Simulation summary

Within DFT-PBEsol, WMo [Cmmm] (on the lattice of TaMo) is found to have a density of states within about 0.2 eV of the Fermi level of 0.553 states/eV per atom and a mean Fermi velocity of 7.350 10⁵ m/s.
Within optB88-vdW, Al3Rh2 [I4/mmm, #139] is found to have a density of states within about 0.2 eV of the Fermi level of 0.550 states/eV per atom.
fluorite-type In2Pt (under uniaxial strain of +2.25% in the [110] direction) was studied in DFT-r2SCAN, where its density of states within about 0.2 eV of the Fermi level equals 0.365 states/eV per atom, its mean Fermi velocity equals 11.76 10⁵ m/s, its energy relative to the unstrained cell equals 3.423 meV/atom and its uniaxial stress, positive in tension equals 2.167 GPa.
Within PBEsol+SOC, Al2Fe7 [P-3m1, #164] (under 9 GPa pressure) is found to have a density of states within about 0.2 eV of the Fermi level of 0.872 states/eV per atom, a largest spin moment on one atom of 2.286 μB and a largest orbital moment on one atom, in size of 0.064 μB.
Ir2MgTa [Fm-3m, #225] was studied in rSCAN, where its density of states within about 0.2 eV of the Fermi level equals 0.887 states/eV per atom and its mean Fermi velocity equals 3.279 10⁵ m/s.
B2 AlRu was studied in r2SCAN+SOC, where its density of states within about 0.2 eV of the Fermi level equals 0.750 states/eV per atom, its mean Fermi velocity equals 5.736 10⁵ m/s, its Drude plasma energy (mean over directions) equals 7.900 eV and its resistivity times mean free path, ρλ (mean over directions) equals 5.663 10⁻¹⁶ Ω m².
MgYPt2 [Fm-3m] was studied in LAK, where its density of states within about 0.2 eV of the Fermi level equals 0.453 states/eV per atom and its mean Fermi velocity equals 8.152 10⁵ m/s.
CdAg [R-3m] was studied in LDA (VWN), where its density of states within about 0.2 eV of the Fermi level equals 0.286 states/eV per atom, its Drude plasma energy (mean over directions) equals 8.781 eV, its Drude plasma energy (in the basal plane) equals 8.733 eV, its Drude plasma energy (along c) equals 8.877 eV, its resistivity times mean free path, ρλ (mean over directions) equals 9.164 10⁻¹⁶ Ω m² and its resistivity times mean free path, ρλ (in the basal plane) equals 9.103 10⁻¹⁶ Ω m².
HfAu2In [P4/mmm] was studied in DFT-PBEsol, where its density of states within about 0.2 eV of the Fermi level equals 0.647 states/eV per atom, its mean Fermi velocity equals 5.196 10⁵ m/s, its Drude plasma energy (mean over directions) equals 5.906 eV, its Drude plasma energy (in the basal plane) equals 6.175 eV, its Drude plasma energy (along c) equals 5.326 eV and its resistivity times mean free path, ρλ (mean over directions) equals 9.713 10⁻¹⁶ Ω m².
Within AM05+SOC, L12 CoNi3 is found to have a density of states within about 0.2 eV of the Fermi level of 1.543 states/eV per atom, a largest spin moment on one atom of 1.694 μB and a largest orbital moment on one atom, in size of 0.100 μB. In the lab, CoNi3 (alloy, Fm-3m) shows an ordered moment of 1.9 μB (for Co, neutron diffuse scattering).
Within DFT-HSE06, CN2Ta2Ti [P-3m1, #164] is found to have a density of states within about 0.2 eV of the Fermi level of 0.357 states/eV per atom, a shear modulus (Hill average) of 206.8 GPa, a Young's modulus (Hill average) of 514.1 GPa, an elastic constant C11 of 604.5 GPa, an elastic constant C12 of 176.8 GPa and an elastic constant C13 of 221.3 GPa.
Mo2ReW [P4/mmm, #123] was studied in PBEsol+SOC (remark: doubtful), where its density of states within about 0.2 eV of the Fermi level equals 0.894 states/eV per atom and its mean Fermi velocity equals 4.034 10⁵ m/s.
Within HISS+SOC, CuZnAs [Cmcm] is found to have a density of states within about 0.2 eV of the Fermi level of 0.238 states/eV per atom.
Within r2SCAN-L, HfPdPtZn [I-4m2, #119] is found to have a density of states within about 0.2 eV of the Fermi level of 0.333 states/eV per atom and a mean Fermi velocity of 2.845 10⁵ m/s.
Within r2SCAN+D3(BJ)+SOC, CaSi2Zn [R-3m, #166] (remark: doubtful) is found to have a density of states within about 0.2 eV of the Fermi level of 0.359 states/eV per atom.
Within DFT-r2SCAN, Cr2MoNb2Ta [Cmmm, #65] (under biaxial strain of +2.4% in the (010) plane) is found to have a density of states within about 0.2 eV of the Fermi level of 0.798 states/eV per atom, an energy relative to the unstrained cell of 16.72 meV/atom and a mean in-plane stress, positive in tension of 6.845 GPa.
Within HSE12s, MoIr [Cmmm] (remark: doubtful: it relaxed to a cell whose proportions differ from the given one's by over 8%) is found to have a density of states within about 0.2 eV of the Fermi level of 0.576 states/eV per atom and a mean Fermi velocity of 4.916 10⁵ m/s.
RuCu2Al2 [P3m1] was studied in WC, where its density of states within about 0.2 eV of the Fermi level equals 0.461 states/eV per atom.
RhSc2Zn [P4/mmm, #123] was studied in HSEsol, where its density of states within about 0.2 eV of the Fermi level equals 0.303 states/eV per atom.
L12 Pd3Ti (under biaxial strain of +0.75% in the (111) plane) was studied in DFT-r2SCAN (remark: doubtful: the average over energy may be far from the value at the Fermi level itself, and can even change the other way), where its density of states within about 0.2 eV of the Fermi level equals 0.526 states/eV per atom.
AsIn4N2P [Pm, #6] (under +4.5% shear between [010] and [001]) was studied in MS-PBEl, where its density of states within about 0.2 eV of the Fermi level equals 0.129 states/eV per atom.
Within WC, Ba2InO4 [I4/mmm, #139] is found to have a density of states within about 0.2 eV of the Fermi level of 1.165 states/eV per atom.
Ge3PbSi [Imm2, #44] (under uniaxial strain of -3% in the [010] direction) was studied in r2SCAN+SOC, where its density of states within about 0.2 eV of the Fermi level equals 0.082 states/eV per atom.
Within DFT-r2SCAN, Cu2MgMo [P4/mmm, #123] is found to have a density of states within about 0.2 eV of the Fermi level of 0.426 states/eV per atom, a mean Fermi velocity of 5.731 10⁵ m/s, a shear modulus (Hill average) of 61.22 GPa, a Young's modulus (Hill average) of 158.9 GPa, an elastic constant C11 of 210.7 GPa and an elastic constant C12 of 83.09 GPa.
Within TPSS, CGe2 [I-4m2, #119] is found to have a density of states within about 0.2 eV of the Fermi level of 0.051 states/eV per atom.
Within TM, C54-Si2Ti (under uniaxial strain of -1.2% in the [100] direction) is found to have a density of states within about 0.2 eV of the Fermi level of 0.362 states/eV per atom, an energy relative to the unstrained cell of 2.284 meV/atom and a uniaxial stress, positive in tension of -4.302 GPa.
Ti4Cr [I4/m] was studied in DFT-r2SCAN, where its density of states within about 0.2 eV of the Fermi level equals 1.290 states/eV per atom.
AsNNb3 [Pm-3m, #221] was studied in DFT-r2SCAN, where its density of states within about 0.2 eV of the Fermi level equals 0.344 states/eV per atom, its Drude plasma energy (mean over directions) equals 4.663 eV and its resistivity times mean free path, ρλ (mean over directions) equals 14.83 10⁻¹⁶ Ω m².
Within BEEF-vdW, AsBi2Lu4P [P2/m, #10] is found to have a density of states within about 0.2 eV of the Fermi level of 0.215 states/eV per atom.
MnTa5 [P4/mmm, #123] was studied in rev-vdW-DF2, where its density of states within about 0.2 eV of the Fermi level equals 0.879 states/eV per atom.
InSc2Te2Y [P4mm, #99] (under biaxial strain of -0.8% in the (001) plane) was studied in r2SCAN+rVV10, where its density of states within about 0.2 eV of the Fermi level equals 0.962 states/eV per atom.
Within TM, AgAlMo2Ru4 [R-3m, #166] is found to have a density of states within about 0.2 eV of the Fermi level of 0.324 states/eV per atom.